AlBNAs (R3m, #160) | rev-vdW-DF2 | cell volume per atom 12.5 Å³ per atom
aluminum arsenide, +2.25% strain applied along the [111] axis | PBEsol | longitudinal acoustic velocity (polycrystalline average) 5.751 km s⁻¹ | S-wave velocity of the polycrystalline material 3.286 km s⁻¹ | θ_D^el 381.2 K; vs measured: unstrained AlAs (F-43m): longitudinal speed of sound = 5.7 km/s (approximate, derived from GaAs/AlAs superlattice line frequencies with elastic model, along growth axis, Raman folded acoustic phonons); unstrained AlAs (sphalerite, F-43m): Debye temperature = 417 K
C15 ZrMo2, (001) biaxial strain, ε = +2.4% | PBEsol | density 8.643 g/cm^3 | avg. NN distance r_NN 2.793 Å | shortest Mo nearest-neighbour distance 2.658 Å | largest Mo–ligand distance in the first coordination shell 2.726 Å | strain component in the direction normal to (001) -2.813 %; vs measured: unstrained ZrMo2 (C15 Laves, Fd-3m): density = 8605 kg/m³ (polycrystal, X-ray density)
tungsten | PBEsol | Poisson's ratio (Voigt–Reuss–Hill average) 0.292 | longitudinal acoustic velocity (polycrystalline average) 5.252 km s⁻¹ | S-wave velocity of the polycrystalline material 2.845 km s⁻¹ | θ_D^el 377.3 K; vs measured: Poisson's ratio = 0.284 (bcc), longitudinal speed of sound = 5180 m/s (298 K, annealed), transverse speed of sound = 2.89 km/s (polycrystal, 295 K), Debye temperature = 383 K (A2)
InGaAlP3 (P3m1, #156), +2.4% strain along [0001], no Poisson relaxation | PBE | directional harmonic mean hole mass ⟨1/m_h*⟩⁻¹ 0.234 m0
Mg4TlAg3 (Im-3m, #229) | r2SCAN | cell volume per atom 19.1 Å³ per atom
CdI2-type palladium ditelluride, at p = 3 GPa | PBEsol | ΔV/V_0 -3.916 %
wurtzite GeC (P63mc), at 4.5 GPa | PBEsol | effective mass of electrons 0.33 m0
Sr2TeSe (P4/mmm) | HSE06@PBE | theoretical energy gap 2.63 eV
cubic perovskite CsHgF3 (Pm-3m), at 2.5 GPa | HSE06@PBE | theoretical minimum vertical band gap 5.199 eV
delta-Pd2Al3 (P-3m1, #164) | PBEsol | ΔH_f -0.79 eV per atom
LiGaAl (P63/mmc) | PBEsol | electronic density of states near the Fermi level (within about 0.2 eV) 0.309 states/eV per atom | Drude ħω_p (rms average over x, y and z) 7.134 eV | ħω_p,ab 5.418 eV | c-axis Drude plasma frequency 9.694 eV | direction-averaged ρλ 10.11 10⁻¹⁶ Ω m² | ρλ perpendicular to the c-axis 14.61 10⁻¹⁶ Ω m²
NaNCO (R3m, #160), (0001) biaxial strain, ε = +1.2% | MACE-MPA-0 (machine-learned potential) | E(ε) − E(0) 0.524 meV/atom | mean biaxial stress (tension positive) 0.454 GPa
body-centered cubic lithium metal, (001) biaxial strain, ε = +0.8% | r2SCAN | cell volume per atom 20.9 Å³ per atom; vs measured: unstrained Li (Im-3m): volume = 21.61 Å³/atom (293 K, diffraction)
A-type lanthana, -2.4% strain applied along the [0001] axis | WC | theoretical minimum vertical band gap 3.892 eV; vs measured: La2O3 (C-form, Ia-3): optical gap = 5.6 eV (film, onset of strong absorption, UV absorption edge)
LiBeAs (P4/nmm, #129), using the LiBeP cell parameters | LDA | theoretical minimum vertical band gap 1.341 eV
TiCuAl2 (R3m, #160) | PET-OMAD-S (machine-learned potential) | bulk elastic modulus 101 GPa
ZnHgSe2 (P-4m2) | PBEsol | density 6.895 g/cm^3 | avg. NN distance r_NN 2.507 Å | Zn–neighbour distance averaged over the 4 closest atoms 2.461 Å | Hg–neighbour distance averaged over the 4 closest atoms 2.646 Å
Al2BP3 (I-4m2, #119), -1% strain applied along the [100] axis | PBEsol (remark: without LO-TO splitting) | maximum zone-center phonon frequency (no LO-TO splitting) 644 cm^-1
Al3GaN4 (P-4m2, #115) | PET-OMAD-S (machine-learned potential) (remark: without LO-TO splitting) | maximum zone-center phonon frequency (no LO-TO splitting) 803 cm^-1
In3P2As (P3m1, #156) | PBEsol | cell volume per atom 26.3 Å³ per atom
InB2N2P (P3m1) | PBEsol (remark: without LO-TO splitting) | maximum zone-center phonon frequency (no LO-TO splitting) 1175 cm^-1
Ga3NAs2 (I-4m2) | PET-OMAD-S (machine-learned potential) | G_Hill 46.00 GPa | Young's modulus (Voigt–Reuss–Hill average) 117.7 GPa | elastic tensor component C11 165.0 GPa | elastic tensor component C12 41.80 GPa | elastic tensor component C13 66.59 GPa | elastic tensor component C33 121.3 GPa
double perovskite barium zinc tungstate | PBEsol (remark: without LO-TO splitting) | maximum zone-center phonon frequency (no LO-TO splitting) 810 cm^-1; vs measured: highest zone-centre phonon = 822 cm⁻¹ (powder, Raman)
rock-salt lanthanum phosphide, +1.5% strain applied along the [001] axis | PBEsol | cell volume per atom 27.0 Å³ per atom; vs measured: unstrained LaP (Fm-3m): volume = 27.18 Å³/atom (diffraction)
rock-salt barium sulphide (Fm-3m, #225) | PBE0 | theoretical energy gap 3.90 eV; vs measured: band gap = 4.0 eV
La3YS4 (Pm-3m, #221) | PBEsol | bulk elastic modulus 93 GPa
LuScP2O8 (I-4m2, #119) | mBJ (remark: doubtful) | directional harmonic mean hole mass ⟨1/m_h*⟩⁻¹ 7.672 m0
ruthenium(IV) oxide (P42/mnm, #136), (001) biaxial strain, ε = +3% | r2SCAN | electronic density of states near the Fermi level (within about 0.2 eV) 0.616 states/eV per atom | E(ε) − E(0) 24.33 meV/atom | mean biaxial stress (tension positive) 11.56 GPa
α-tungsten carbide | RPBE | ρλ figure of merit for c-axis transport 30.35 10⁻¹⁶ Ω m²
In (I4/mmm), +0.5% biaxial strain in the (110) plane | PBE (remark: doubtful) | E(ε) − E(0) 0.329 meV/atom
hexagonal lithium peroxide, at p = 1.5 GPa | PBE | theoretical minimum vertical band gap 2.079 eV; vs measured: LiO (P63/mmc) at ambient pressure: optical gap = 3.0 eV (powder, 295 K, UV/Vis diffuse reflectance)